Calculated properties

| compound | symmetry | case | measured | functional | cell volume per atom [Å³ per atom] |
|---|---|---|---|---|---|
| ordered Cd0.5Mg0.5S | P-6m2, no. 187 | - | - | rVV10 | 26.9 |
| V6CN5 | P2/m, no. 10 | - | - | DFT-PBEsol | 8.5 |
| ordered Si0.5Sn0.5 | Fm-3m, no. 225 | - | - | GFN1-xTB (tight binding) | 19.6 |
| strontium magnesium niobate | P-3m1, no. 164 | - | - | DFT-PBE | 13.2 |
| CuAl3 | P4/mmm | - | - | DFT (r2SCAN) | 14.6 |
| ZrMoS5 | I4mm, no. 107 | at 4 GPa | - | GFN1-xTB (tight binding) | 23.3 |
| VCrB7C | Pm | +1.5% biaxial strain in the (001) plane | - | DFT-PBEsol | 7.5 |
| Pb2Si6CGe7 | P3m1, no. 156 | - | - | MACE-MPA-0 (machine-learned potential) | 22.5 |
| In2BP3 | P3m1, no. 156 | - | - | PET-OMAD-S (machine-learned potential) | 20.5 |
| lanthanum arsenate | I41/amd, no. 141 | at 12 GPa | - | PBE+D3(BJ) | 14.0 |
| FeNi7 | Cmmm, no. 65 | -2.4% uniaxial strain along [001] | - | EAM (force field) | 10.9 |
| 3R-gallium selenide | - | +2% biaxial strain in the (0001) plane | unstrained GaSe (P63/mmc): volume 24.24 Å³/atom (diffraction) | optB88-vdW | 26.9 |
| WReSe4 | P-6m2, no. 187 | at 2 GPa | - | PBE+D3(BJ) | 18.9 |
| CdZnS2 | P3m1 | -2.4% uniaxial strain along [0001] | - | Stillinger-Weber (force field) | 21.9 |
| Pb2SiSe4 | P21/c, no. 14 | +2% uniaxial strain along [001] | unstrained Pb2SiSe4 (P21/c): volume 27.97 Å³/atom (diffraction) | MACE-MPA-0 (machine-learned potential) | 31.1 |
| Ag5CuGaSn | Pmm2, no. 25 | at 5 GPa | - | PET-OMat-S (machine-learned potential) | 16.8 |